Comparing methods with experiment: volume

### PbGeO3 (R-3)
| source | value | notes |
|---|---|---|
| r²SCAN | 17.15 Å³/atom | calculated |
| expt. | 17.08 Å³/atom | 293 K, diffraction |

### NbSb2 (C2/m)
| source | value | notes |
|---|---|---|
| r²SCAN+rVV10 | 22.64 Å³/atom | calculated |
| HSE | 22.35 Å³/atom | calculated |
| r²SCAN | 22.91 Å³/atom | calculated |
| GGA-PBEsol | 22.16 Å³/atom | calculated |
| GGA-PBE | 23.03 Å³/atom | calculated |
| vdW-DF3-opt2 | 22.72 Å³/atom | calculated |
| MACE-MPA-0 (machine-learned potential) | 22.71 Å³/atom | calculated |
| WC | 22.72 Å³/atom | calculated |
| expt. | 22.25 Å³/atom | 130 K, diffraction |
| expt. | 22.35 Å³/atom | diffraction |

### C6H4BO2Br (C2/c)
| source | value | notes |
|---|---|---|
| PET-OMAD-S+D3(BJ) (machine-learned potential) | 11.27 Å³/atom | calculated |
| rVV10 | 11.57 Å³/atom | calculated |
| HSE06+D3 | 12.2 Å³/atom | calculated |
| r²SCAN+rVV10 | 11.46 Å³/atom | calculated |
| r²SCAN+D3(BJ) | 11.68 Å³/atom | calculated |
| r²SCAN | 12.67 Å³/atom | calculated |
| expt. | 12.09 Å³/atom | 120 K, diffraction |

### C6H2N10O10 (P21/c)
| source | value | notes |
|---|---|---|
| r²SCAN+rVV10 | 11.28 Å³/atom | calculated |
| expt. | 11.84 Å³/atom | 150 K, diffraction |

### KErS2 (R-3m)
| source | value | notes |
|---|---|---|
| r²SCAN+rVV10 | 24.85 Å³/atom | calculated |
| r²SCAN | 25.26 Å³/atom | calculated |
| expt. | 25.17 Å³/atom | 296 K, diffraction |

### Rb2Cr4O13 (P21/c)
| source | value | notes |
|---|---|---|
| r²SCAN | 16.94 Å³/atom | calculated |
| expt. | 16.96 Å³/atom | diffraction |

### D019 V3Sn
| source | value | notes |
|---|---|---|
| HSE | 15.19 Å³/atom | calculated |
| CHGNet 0.3.0 (machine-learned potential) | 15.61 Å³/atom | calculated |
| r²SCAN | 15.4 Å³/atom | calculated |
| GGA-PBEsol | 15.05 Å³/atom | calculated |
| LDA | 14.65 Å³/atom | calculated |
| r²SCAN+rVV10 | 15.22 Å³/atom | calculated |
| vdW-DF3-opt2 | 15.25 Å³/atom | calculated |
| GGA-PBE | 15.64 Å³/atom | calculated |
| expt. | 15.99 Å³/atom | diffraction |

### L10 MgIn
| source | value | notes |
|---|---|---|
| HISS | 22.86 Å³/atom | calculated |
| LDA | 21.54 Å³/atom | calculated |
| r²SCAN | 22.68 Å³/atom | calculated |
| MACE-MPA-0 (machine-learned potential) | 23.54 Å³/atom | calculated |
| GGA-PBE | 23.53 Å³/atom | calculated |
| GGA-PBEsol | 22.48 Å³/atom | calculated |
| PET-MAD-S 1.6 (machine-learned potential) | 22.39 Å³/atom | calculated |
| HSE | 23.04 Å³/atom | calculated |
| expt. | 23.03 Å³/atom | diffraction |

### Mg5Si2O8F2 (P21/c)
| source | value | notes |
|---|---|---|
| the RPA on the volume (on r²SCAN's orbitals) | 10.48 Å³/atom | calculated |
| r²SCAN+rVV10 | 10.36 Å³/atom | calculated |
| r²SCAN | 10.45 Å³/atom | calculated |
| expt. | 10.29 Å³/atom | 296 K, diffraction |

### Eu3OsO7 (Cmcm)
| source | value | notes |
|---|---|---|
| r²SCAN | 13.45 Å³/atom | calculated |
| expt. | 13.43 Å³/atom | diffraction |

### (H6IO6)(HSO4) (P-1)
| source | value | notes |
|---|---|---|
| r²SCAN+rVV10 | 9.8 Å³/atom | calculated |
| expt. | 10.36 Å³/atom | diffraction |

### CH2ClF (P21)
| source | value | notes |
|---|---|---|
| rev-vdW-DF2 | 13.36 Å³/atom | calculated |
| r²SCAN+rVV10 | 12.54 Å³/atom | calculated |
| PBEsol+D3 | 12.12 Å³/atom | calculated |
| expt. | 13.39 Å³/atom | 30 K, diffraction |

### NiV2O6 (P-1)
| source | value | notes |
|---|---|---|
| PET-OMat-S (machine-learned potential) | 11.44 Å³/atom | calculated |
| HSE | 10.97 Å³/atom | calculated |
| r²SCAN | 10.71 Å³/atom | calculated |
| GGA-PBEsol | 10.49 Å³/atom | calculated |
| r²SCAN+U+rVV10 | 10.7 Å³/atom | calculated |
| PBE+U | 11.44 Å³/atom | calculated |
| r²SCAN+U | 10.87 Å³/atom | calculated |
| r²SCAN+rVV10 | 10.56 Å³/atom | calculated |
| expt. | 10.88 Å³/atom | diffraction |

### C3H18ClLaNO13P3 (Cc)
| source | value | notes |
|---|---|---|
| r²SCAN+rVV10 | 9.48 Å³/atom | calculated |
| expt. | 9.81 Å³/atom | 150 K, diffraction |

### CH8N10 (P-1)
| source | value | notes |
|---|---|---|
| r²SCAN+rVV10 | 8.96 Å³/atom | calculated |
| expt. | 9.55 Å³/atom | 173 K, diffraction |

### HgI (I4/mmm)
| source | value | notes |
|---|---|---|
| HSE06+D3 | 37.22 Å³/atom | calculated |
| BEEF-vdW | 42.79 Å³/atom | calculated |
| r²SCAN+D4 | 36.25 Å³/atom | calculated |
| optB88-vdW | 42.25 Å³/atom | calculated |
| r²SCAN+rVV10 | 35.54 Å³/atom | calculated |
| rVV10 | 40.8 Å³/atom | calculated |
| r²SCAN+D3(BJ) | 35.89 Å³/atom | calculated |
| PET-OMAD-S+D3(BJ) (machine-learned potential) | 33.53 Å³/atom | calculated |
| expt. | 34.92 Å³/atom | 150 K, diffraction |